Calculated properties

Within GGA-PBE, tetragonal Sn2GeSiO8 (I-4) is found to have a volume of 10.5 Å³/atom.

Experimentally, NaS (R-3m) has a volume of 26.23 Å³/atom (diffraction). alpha-NaS (P-62m) was studied in r²SCAN, where its volume equals 22.3 Å³/atom.

Within GGA-PBE, tetragonal In16Fe6RuNd6 (I4/mmm) is found to have a volume of 22.4 Å³/atom.

As measured, RbSn2P3O12 (R-3) has a volume of 13.39 Å³/atom (293 K, diffraction). RbSn2P3O12 (R-3) was studied in PET-MAD-S 1.6 (machine-learned potential), where its volume equals 13.4 Å³/atom.

Within r²SCAN, rhombohedral Al2NP (R3m) is found to have a volume of 15.0 Å³/atom.

trigonal Ga2SeS (P-3m1) was studied in PBE+D3(BJ), where its volume equals 23.0 Å³/atom.

Within GGA-PBE, orthorhombic Al5P4As (Imm2) is found to have a volume of 21.4 Å³/atom.

hexagonal CuF (P63mc) was studied in PET-OMAD-S (machine-learned potential), where its volume equals 11.0 Å³/atom.